Computed values

r²SCAN predicts that La2Zn5Al3 (space group P-4m2) (at 3 GPa) has a lattice parameter a of 4.294 Å, a c-axis length of 10.41 Å, a density of 5.932 g/cm3, an average nearest-neighbor distance of 2.657 Å, a shortest La nearest-neighbour distance of 3.261 Å and a largest La–ligand distance in the first coordination shell of 3.425 Å.
r²SCAN gives Ti5In2N3 (space group R-3m, no. 166) an electronic density of states near the Fermi level (within about 0.2 eV) of 0.569 states/eV per atom.
HSE06 predicts that Cd5ZnSe5Te (space group Pmm2, no. 25) has a calculated energy gap of 1.32 eV.
r²SCAN predicts that In2AlPAs2 (space group P-3m1, no. 164) has a lattice parameter a of 3.870 Å, a c-axis length of 9.553 Å, a density of 5.862 g/cm3 and an average nearest-neighbor distance of 2.686 Å.
r²SCAN predicts that Cr3Fe (space group Cmcm, no. 63) (remark: doubtful) has a V/N of 12.3 Å³ per atom.
SevenNet-0 (machine-learned potential) gives NiAg2Mn2O6 (space group R3, no. 146) (at 2 GPa) a V/N of 11.8 Å³ per atom.
rev-vdW-DF2 predicts that AlVSe4 (space group P2/m, no. 10) has a density of 5.107 g/cm3, an average nearest-neighbor distance of 2.497 Å, a lattice parameter a of 6.233 Å, a lattice parameter b of 3.403 Å, a c-axis length of 6.363 Å and a ∠(a, c) of the conventional cell of 108.4 °.
r²SCAN+D3(BJ) predicts that Sb4SSeTe4 (space group Cm, no. 8) has a V/N of 30.2 Å³ per atom.
GGA-PBEsol predicts that Fe4MnRuPt4Ni2 (space group P4mm, no. 99) has a net spin moment of 1.41 μB/atom.
r²SCAN gives W2CoAl3 (space group R-3m) (+3% biaxial strain in the (0001) plane) a lattice parameter a of 5.131 Å, a c-axis length of 11.18 Å, a density of 9.918 g/cm3, an average nearest-neighbor distance of 2.469 Å, a shortest W nearest-neighbour distance of 2.646 Å and a largest W–ligand distance in the first coordination shell of 3.154 Å.
GGA-PBEsol predicts that Ta3Sb (space group Pm-3n, no. 223) has a V/N of 18.0 Å³ per atom. As measured, it has a volume of 18.24 Å³/atom (diffraction).
GW (G0W0@PBE) predicts that SnGe3Se3Te (space group Pm, no. 6) (+3.38% shear strain between [010] and [100]) has a calculated smallest direct gap of 0.970 eV.
r²SCAN gives Sr4Ni3PdIn4 (space group Pm) (+1% biaxial strain in the (010) plane) a largest In–ligand distance in the first coordination shell of 2.929 Å and a lattice strain perpendicular to the (010) planes of -1.169 %.
GAM predicts that FeCo6Ni2 (space group Immm) has an electronic density of states near the Fermi level (within about 0.2 eV) of 1.170 states/eV per atom, a spin polarization around the Fermi energy of -75.76 % and a highest spin magnetic moment among all atomic sites of 2.818 Bohr magnetons.
PET-OMAD-S (machine-learned potential) predicts that chalcopyrite MgSnSb2 has a bulk elastic modulus of 43 GPa.
r²SCAN predicts that AgCu2O4 (space group Imma, no. 74) has a V/N of 12.7 Å³ per atom.